DFT results

Within r2SCAN, wolframite indium niobate is found to have a lattice constant a of 4.862 Å, a lattice constant b of 5.803 Å, a lattice constant c of 5.158 Å, a density of 6.202 g/cm³, a mean distance to the nearest neighbour of 1.955 Å and a β of the conventional cell of 91.03 °. Experiment gives it a = 4.843, b = 5.771, c = 5.149 Å (powder X-ray diffraction at ambient conditions, on the paper's own axes).
Within LDA, FePt4Zn (space group P4/mmm) (-4.5% isotropic strain within the (001) plane) is found to have a density of states within about 0.2 eV of the Fermi level of 0.682 states/eV per atom, a spin polarisation near the Fermi level of -0.50 %, a largest spin moment on one atom of 2.673 μB, a magnetocrystalline anisotropy (positive for an easy axis) of 0.818 meV/atom, a magnetocrystalline anisotropy per volume (positive for an easy axis) of 9.877 MJ/m³ and an orbital moment of the most magnetic element of 0.052 μB.